Simulation summary

At the r²SCAN level, rutile-type IrO₂ (-3% [110] uniaxial strain) shows a cell volume per atom of 10 A^3/atom. When unstrained IrO2 (P42/mnm) is measured, the volume is 10.68 Å³/atom (diffraction).

According to LDA, Si7C6Ge in R3m (at 4 GPa) has a cell volume per atom of 11 A^3/atom.

At the PBE level, TeMoN2Br2 in P-6m2 shows a cell volume per atom of 19 A^3/atom.

At the PBE+D3(BJ) level, trigonal TiSn₂S₆ in P3̄m1, #164 shows a cell volume per atom of 21 A^3/atom.

At the PBE+D4 level, rutile ZnF₂ shows a cell volume per atom of 12 A^3/atom. Measurements on it find a volume of 11.55 Å³/atom (diffraction).

At the PET-OMAD-S (machine-learned potential) level, trigonal GaAlSb₂ in P3m1, #156 ((101̄0) plane strained biaxially by -1%) shows a cell volume per atom of 28 A^3/atom.

According to PET-OMat-S (machine-learned potential), hexagonal NbMoN₂ in P6̄, #174 (-1.5% [112̄0] uniaxial strain) has a cell volume per atom of 11 A^3/atom.

According to PBEsol, Ru2CrAg2 in I4/mmm (at 7.5 GPa) has a cell volume per atom of 14 A^3/atom.

At the PBEsol level, tetragonal Pb₂BiVO₆ in P4/mmm, #123 (pressurized to 4 GPa) (remark: not the ground state) shows a cell volume per atom of 14 A^3/atom. Measurements on Pb2BiVO6 (Pc) at ambient pressure find a volume of 16.36 Å³/atom (diffraction).

According to SevenNet-l3i5 (machine-learned potential), monoclinic ZrWAl₆ in C2/m, #12 ((001) plane strained biaxially by -1%) has a cell volume per atom of 16 A^3/atom.

At the PET-OMAD-S (machine-learned potential) level, tetragonal Li₆SiWSe₈ in P4̄2m, #111 shows a cell volume per atom of 29 A^3/atom.

According to PBEsol, rhombohedral Mn₂NiPdSb₂ in R3m, #160 has a cell volume per atom of 18 A^3/atom.

According to PBEsol, Ta2CoAl in Pmmm has a cell volume per atom of 15 A^3/atom.

According to PET-OMAD-S (machine-learned potential), NaLiAs2Se4 in Cm (-1% uniaxial strain along [010]) has a cell volume per atom of 22 A^3/atom.

At the MACE-MPA-0 (machine-learned potential) level, monoclinic LiAg₃Rh₂O₆ in C2/m, #12 (+1.5% [001] uniaxial strain) shows a cell volume per atom of 13 A^3/atom.

According to r²SCAN, AuGa3 in Pm-3n (at 5 GPa) has a cell volume per atom of 17 A^3/atom.